Simulation summary

MgO; PBE+U; atomic volume 9.8 Å3/atom [expt.: volume 9.33 Å³/atom (298 K, diffraction)]
NaCoAs3O9 (Cc, #9); r2SCAN; magnetic moment per atom 0.21 μB per atom
BaCoSO (Cmcm, #63), (100)-plane biaxial strain: +2%, cell clamped out of plane; WC; density of electronic states g(E) within roughly 0.2 eV on either side of the Fermi level 0.549 states/eV per atom; spin polarization around the Fermi energy -92.11 %; maximum atom-resolved spin moment 2.391 μB [expt.: unstrained BaCoSO (orthorhombic, BaZnSO type, Cmcm): ordered moment 3.017 μB (single crystal, for Co, 100 K, neutron Laue diffraction refinement)]
SnSSe, 2D sheet; PBE; calculated minimum vertical band gap 1.425 eV
MnSe2 (Pa-3, #205), non-spin-polarized; PBE; cell length a 5.864 Å; density 7.013 g/cm^3; average nearest-neighbour interatomic distance 2.425 Å
InAlO3 (I4/mcm, #140); PBEsol (remark: doubtful); hole effective mass (harmonic mean over directions) 2.313 mₑ
SiSn (Fmmm, #69), biaxial ε∥ = -3.6%, (010) plane; revPBE+D3(BJ); calculated bandgap 0.00 eV
MgZnHgTe3 (Imm2, #44); HSE06@PBE; calculated bandgap 1.54 eV
WMoS4 (Cm, #8), biaxial ε∥ = -3.6%, (100) plane; PBE+D3(BJ); atomic volume 16.4 Å3/atom
Zn6MoWN8 (Pm, #6), (010)-plane biaxial strain: +1.5%, cell clamped out of plane; PBEsol; electron effective mass m* 1.50 mₑ
Sn2Si2Ge3C (Fmm2); PET-OMat-S (machine-learned potential); E_f 0.25 eV per atom
MoSSe, 2D sheet, +2% in-plane biaxial strain; PBEsol; lowest optical phonon frequency at Γ (imaginary shown as negative) 204.1 1/cm
SiGeP2O (P21); r2SCAN; atomic volume 19.2 Å3/atom
GaAlNAs (P3m1, #156); LDA; density of electronic states g(E) within roughly 0.2 eV on either side of the Fermi level 0.136 states/eV per atom
Zn3SSeTe (Imm2, #44); PET-OMat-S (machine-learned potential); B0 54 GPa
α-NiS, biaxial ε∥ = +2.4%, (0001) plane; PBE; lowest optical phonon frequency at Γ (imaginary shown as negative) 45.05 1/cm
PbMgSSe (R3m, #160), P = 4 GPa; PW91; atomic volume 25.8 Å3/atom
CrOBr, 2D sheet, +3% in-plane biaxial strain; r2SCAN; IP 6.18 eV
Li2Pd2PtSN8 (C2/m), +2.25% shear strain between [010] and [001]; PBE; calculated bandgap 0.00 eV
In4Se3S (P3m1); PBE+D3(BJ); hole effective mass (harmonic mean over directions) 0.132 mₑ; G_Hill 15.06 GPa; E_Hill 38.26 GPa; C11 64.94 GPa; C12 22.80 GPa
ThRh (Cmcm); LDA (VWN); density of electronic states g(E) within roughly 0.2 eV on either side of the Fermi level 0.610 states/eV per atom; mean Fermi speed 5.686 10⁵ m/s
Ir2Ni2SiGe3 (Pm), +3% biaxial strain in the (001) plane; PBEsol; atomic volume 14.4 Å3/atom
rutile SnO2, biaxial ε∥ = +1.2%, (110) plane; PBEsol; atomic volume 12.4 Å3/atom [expt.: unstrained SnO2 (P42/mnm): volume 11.91 Å³/atom (diffraction)]
BaCa2PAs (P4mm); PET-OMat-S+D3(BJ) (machine-learned potential); G_Hill 8.14 GPa; E_Hill 22.29 GPa; C11 56.97 GPa; C12 8.00 GPa; C13 20.53 GPa; C33 43.14 GPa
Nb2AsP (Cm, #8), +1% [001] uniaxial strain; PET-OMat-S (machine-learned potential); atomic volume 17.1 Å3/atom
BiSbSeTe2 (C2/m); r2SCAN+D3(BJ); shortest Sb–X distance (X in the first shell) 2.954 Å; maximum first-shell Sb–neighbour separation r_max 3.067 Å
K2SrH2Br2 (P4/mmm, #123), P = 4 GPa; r2SCAN+D3(BJ); atomic volume 25.9 Å3/atom
Ba3Mn10O17 (R-3m, #166); PBE+U; atomic volume 13.2 Å3/atom
HfCl4 (P2/c, #13), +1% [001] uniaxial strain; LDA (remark: doubtful: the differences between the cells may be largely numerical noise or rounding); hole effective mass (harmonic mean over directions) 1.605 mₑ
Pb3ZnSeTe3 (R3m, #160); PBE; density 5.922 g/cm^3; average nearest-neighbour interatomic distance 2.886 Å; cell length a 4.466 Å; lattice parameter c 55.95 Å; avg. NN distance at the Pb site (4 neighbors) 3.145 Å
Cd3S2Se (Imm2, #44); Stillinger-Weber (force field); B0 58 GPa
InGaSeTe (Fmmm, #69), biaxial ε∥ = +0.75%, (001) plane; PBE; atomic volume 29.5 Å3/atom